Calculated properties

crystal; space group; functional; volume [Å³ per atom]; observed
ZnGeBr6; R3, No. 146; PET-MAD-S 1.6+D3(BJ) (machine-learned potential); 27.4; -
Ca3NP; Pnma, No. 62; PET-MAD-S 1.6 (machine-learned potential); 20.8; Ca3NP (Pm-3m): volume 21.16 Å³/atom (diffraction)
ordered Sc0.5In0.5N; Pmmn, No. 59; DFT-LDA; 11.5; -
zinc blende ZnS; F-43m, No. 216; WC; 19.2; volume 19.84 Å³/atom (diffraction)